First-principles data

TiMoS2Se2 (P-6m2) | r2SCAN+D3(BJ) | unit-cell edge length a: 3.318 Å | cell parameter along the c axis: 12.41 Å
α-Si$_{3}$N$_{4}$, gallium at the silicon position (site 2 of 2), 1 in 12 | MACE-MPA-0+D3(BJ) (machine-learned potential) | substitution energy E$_{sub}$: 2.98 eV
(10-10)-oriented beta-Nb$_{2}$N surface (P-31m), 13.7 Å film | PBEsol | electron work function: 3.88 eV
hexagonal Li$_{2}$CuP (P6$_{3}$/mmc), magnesium at the lithium position, 1 in 16 | PBE | substitution energy E$_{sub}$: 0.91 eV
monoclinic Al$_{2}$In$_{3}$GaN$_{6}$ (Cm) | PBEsol | density ρ: 5.917 g/cm³ | ⟨d$_{NN}$⟩: 1.967 Å | unit-cell edge length a: 5.774 Å | cell length b: 9.981 Å | cell parameter along the c axis: 5.378 Å | conventional unit cell angle β: 90.06 °
YScAlN3 (C2/m), (100) surface, 9.6 Å film | LDA | VBM depth below vacuum: 3.51 eV
CdHgSSe (R3m), (11-20) surface, 8.5 Å film | PBE | calculated VBM–CBM gap: 1.03 eV
Cd2AsI (P3m1) | PBE+D3(BJ) | heat of formation: -0.27 eV/atom
anhydrite (CaSO$_{4}$) (Cmcm), (001) facet, 10.5 Å film | r2SCAN | calculated direct band gap: 6.920 eV
(100)-oriented beta-NaFeO2-type ZnGeN$_{2}$ surface, 5.5 Å film | PBE | VBM depth below vacuum: 5.61 eV
monoclinic CdZnO$_{2}$ (Pm) | PBE+D3(BJ) (remark: doubtful) | DOS within ~0.4 eV of E$_{F}$: 0.029 states/eV per atom
rhombohedral GaAlO$_{3}$ (R3m), nanosheet, 1 layer | PBE+D3(BJ) (remark: doubtful) | VBM depth below vacuum: 5.92 eV
(100)-oriented tetragonal TiGeSb surface (P4/nmm), 3.7 Å film | PBE (remark: doubtful: it includes the strain energy of another functional's geometry) | γ$_{surf}$: 1.05 J/m2
rock-salt PbSe (Fm-3m), (001) surface, 15.5 Å film | r2SCAN | electron affinity: 3.65 eV; vs experiment: PbSe (Fm-3m): electron affinity = 4.2 eV
(010)-oriented monoclinic LaTaO$_{4}$ surface (P2/c), 5.7 Å film | PBE0@PBE | calculated VBM–CBM gap: 7.08 eV
zinc-blende GaN | r2SCAN+SOC (remark: doubtful: it includes the strain energy of another functional's geometry) | heat of formation: -0.65 eV/atom; vs experiment: GaN (P63mc): formation enthalpy = -160 kJ/mol
cubic LiInW$_{2}$O$_{6}$ (Fm-3m) | r2SCAN | mean atomic volume: 12.1 Å³/atom
tetragonal SrCa$_{2}$La (P4/mmm) | r2SCAN | bulk modulus B$_{0}$: 18 GPa
Y2TaNbO8 (C2), neutral Y vacancy (site 2 of 2), 24-atom cell | r2SCAN | total magnetic moment per cell: 3 μ_B | largest atomic spin magnetic moment: 0.597 μ_B
(11-20)-oriented trigonal ZrTaNb$_{2}$N$_{4}$ surface (P3m1), 4.5 Å film | PBEsol | DOS within ~0.2 eV of E$_{F}$: 0.763 states/eV per atom
(100)-oriented orthorhombic PtSi surface (Pnma), 11.2 Å film | PBEsol | DOS within ~0.2 eV of E$_{F}$: 0.277 states/eV per atom
Bi2Sb2SeTe5 (Cm), neutral Bi vacancy (site 1 of 2), 30-atom cell | PBE+D3(BJ) | mean outward NN displacement Δr around the defect: -0.102 Å | largest host-atom relaxation distance: 0.214 Å
trigonal GaAlN$_{2}$ (P3m1), phosphorus at the nitrogen position (next to 3 Al and 1 Ga), 1 in 18 | PBE (remark: doubtful: it includes the strain energy of another functional's geometry) | substitution energy E$_{sub}$: 2.64 eV
beta-TaNO (P21/c) | HSE06@PBE | calculated VBM–CBM gap: 3.31 eV; vs experiment: optical gap = 2.4 eV (at an unstated temperature, by diffuse reflectance)